DFT results

Crystal; Symmetry; Case; Functional; Atomic volume [Å3/atom]; expt.
orthorhombic B2Ru; -; -0.5% isotropic strain within the (100) plane; HSE; 8.8; unstrained B2Ru (Pmmn): volume = 8.97 Å³/atom (diffraction)
C3Sc8Si3; C2, monoclinic; -; PET-OMat-S (machine-learned potential); 17.4; -